Simulation summary

Task: estimate the optB88-vdW result for KNa2CdH5 (Immm) (on the lattice of KNa2MgH5).
Answer: calculated band gap 1.14 eV

Q: What does PBEsol give for TaSr2RbO5 (Immm)?
A: The θ_D from elastic constants is 393.2 K.

Q: What does r²SCAN give for Rb6OTe2 (Fm-3m)?
A: The electron effective mass m* is 0.32 mₑ.

Task: estimate the optB88-vdW result for GeSSe (Cc).
Answer: calculated band gap 1.53 eV

Q: What does HISS give for Fe2CuIO6 (R3)?
A: The volume per atom is 11.6 Å³/atom.

Experiment gives SnS2 (P-3m1) a highest zone-centre phonon of 339 cm⁻¹ (single crystal, room-temperature far-infrared reflectivity).
Task: estimate the r²SCAN result for SnS2 (P2_1) (remark: without LO-TO splitting).
Answer: highest optical phonon frequency at Γ 399 cm⁻¹

Task: estimate the r²SCAN result for CuMoCa2N2 (Pmmm) (remark: doubtful: two programs disagree under PBEsol).
Answer: D(E) averaged from about 0.2 eV below to about 0.2 eV above E_F 0.449 states/eV per atom and maximum site-projected spin moment 1.205 Bohr magnetons

Task: estimate the r2SCANh result for wurtzite BeS (P6_3mc).
Answer: volume per atom 14.4 Å³/atom

Task: estimate the PBEsol result for RuTiSc (P-62m).
Answer: calculated band gap 0.00 eV

Task: estimate the PET-OMat-S (machine-learned potential) result for Ca2BaS3 (Immm) (remark: without LO-TO splitting).
Answer: highest optical phonon frequency at Γ 294 cm⁻¹

Q: What does PBEsol give for ZrCuSiAs-type ZnLaAsO?
A: The lowest ω_opt(Γ) (< 0 if imaginary) is 64.75 cm⁻¹.

Q: What does PBEsol give for ScLiSeTe (P3m1)?
A: The long-wavelength refractive index n_∞ averaged over polarisation directions is 2.901.